DFT results

- ZrV₅C₆ (P4/mmm, #123): WC (remark: doubtful: it includes the strain energy of another functional's geometry) formation energy from the elements -0.51 eV per atom
- AlPd₂ (I4/mmm, #139), on the lattice of AlAu2: HISS (remark: without LO-TO splitting) highest-frequency Γ mode without LO–TO splitting 192 cm⁻¹
- Mn4Zn3GaPb4 (Amm2): r²SCAN (remark: not the ground state) mass per unit volume 9.071 g/cc, average nearest-neighbour interatomic distance 2.726 angstrom, cell parameter a 6.085 angstrom, lattice parameter b 6.082 angstrom, cell parameter along the c axis 13.00 angstrom, average of the 9 shortest interatomic distances from the Pb site 3.010 angstrom
- Sr2IrH5 (I4mm): HSE12s calculated lowest direct band-gap energy E_dir 1.183 eV, mh* (harmonic average over directions) 0.896 m₀
- Li2Al2SeTe3 (C2): CAM-B3LYP elastic Debye temperature θD 238.8 K
- Y₃Sc₂GaN₆ (P3m1, #156), on the lattice of Y3Sc2InN6: HSE06 calculated E_gap 1.33 eV
- Sn₆SiGe₃ (R3m, #160): HISS calculated E_gap 0.15 eV
- K₂InBiI₅Br (P1, #1): r²SCAN formation energy from the elements -1.18 eV per atom
- YAgAl (P-6m2): HSE06 density of states within about 0.4 eV of the Fermi energy 0.431 states/eV per atom
- NiIn₂ (Fm-3m, #225), +1% biaxial strain in the (001) plane: r2SCAN+rVV10 density of states within about 0.2 eV of the Fermi energy 0.428 states/eV per atom, avg. Fermi velocity vF 10.04 10⁵ m/s, strain energy Es 2.072 meV atom⁻¹, average in-plane stress (tensile positive) 1.673 GPa
- BaRuAs (P4/nmm, #129), +2% biaxial strain in the (001) plane, other dimensions held: r²SCAN density of states within about 0.2 eV of the Fermi energy 0.593 states/eV per atom, strain energy Es 9.503 meV atom⁻¹, average in-plane stress (tensile positive) 2.541 GPa
- MgYNiCu (F-43m, #216), on the lattice of MgScNiCu: SCAN density of states within about 0.2 eV of the Fermi energy 0.559 states/eV per atom, avg. Fermi velocity vF 6.065 10⁵ m/s, largest local spin magnetic moment μ_spin 0.000 Bohr magnetons
- SrRuRhP₂ (I-4m2, #119): AM05 density of states within about 0.2 eV of the Fermi energy 0.359 states/eV per atom
- Cd₂HgSTe₂ (I-4m2, #119): PET-OMAD-S+D3(BJ) (machine-learned potential) (remark: without LO-TO splitting) highest-frequency Γ mode without LO–TO splitting 253 cm⁻¹
- Ta₅WN₆ (P-6, #174): PET-OMAD-S (machine-learned potential) (remark: without LO-TO splitting) highest-frequency Γ mode without LO–TO splitting 710 cm⁻¹
- GaAl₃As₂BiSb (Cm, #8): HSE06 V/N 26.5 A^3/atom
- MgScRh (I4mm, #107): r²SCAN lowest ω_opt(Γ) (< 0 if imaginary) 176.3 cm⁻¹
- BaPt₂Zn₂ (I4/mmm, #139): HSE06 V/N 21.2 A^3/atom
- Ga₃PAs₂ (I-4m2, #119), +1.2% biaxial strain in the (001) plane: PET-MAD-S 1.6+D3(BJ) (machine-learned potential) strain energy Es 2.160 meV atom⁻¹, average in-plane stress (tensile positive) 1.320 GPa
- Ba₂CaNbO₆ (C2/m, #12): MACE-MPA-0 (machine-learned potential) V/N 15.9 A^3/atom
- BaCN2 (R-3m): PBEsol (remark: without LO-TO splitting) highest-frequency Γ mode without LO–TO splitting 2008 cm⁻¹ [measured: BaCN2 (tetragonal, I4/mcm): highest zone-centre phonon 1960 cm⁻¹ (powder, FT-IR)]
- Cd₃Ir₂Ag (P4/mmm, #123): PBEsol (remark: without LO-TO splitting) highest-frequency Γ mode without LO–TO splitting 185 cm⁻¹
- LaLu₃Te₄F₄ (Imm2, #44): r2SCAN+D3(BJ)-ATM formation energy from the elements -2.77 eV per atom
- VWMoSi₆ (Fmm2, #42): r²SCAN electrical resistivity at 300 K 21.7 μΩ-cm
- titanium monoaluminide (Pm-3m, #221), on the lattice of FeAl: GW (G₀W₀@PBEsol) density of states within about 0.2 eV of the Fermi energy 0.697 states/eV per atom, avg. Fermi velocity vF 3.781 10⁵ m/s
- Al4PN2Sb (P-4m2): PBEsol+D3(BJ) density of states within about 0.2 eV of the Fermi energy 0.217 states/eV per atom
- In₂AlSbAs₂ (P3m1, #156): PBEsol V/N 28.3 A^3/atom
- HgCd₃STe₃ (P3m1, #156): MS-B86bl V/N 33.1 A^3/atom
- nickel diselenide (P-3m1, #164), -2.4% biaxial strain in the (0001) plane: HSE06+D3(BJ) lowest ω_opt(Γ) (< 0 if imaginary) 154.6 cm⁻¹
- Sr2SbAs5 (Cm): r2SCAN+D3(BJ) V/N 26.6 A^3/atom
- LaYBi₂ (R-3m, #166), +0.5% biaxial strain in the (10-10) plane: PBEsol density of states within about 0.2 eV of the Fermi energy 0.163 states/eV per atom, avg. Fermi velocity vF 6.000 10⁵ m/s, strain energy Es 0.421 meV atom⁻¹, average in-plane stress (tensile positive) 0.417 GPa
- Zn₂OS (I-42d, #122): PBEsol+D3(BJ) (remark: doubtful: it includes the strain energy of another functional's geometry) formation energy from the elements -1.10 eV per atom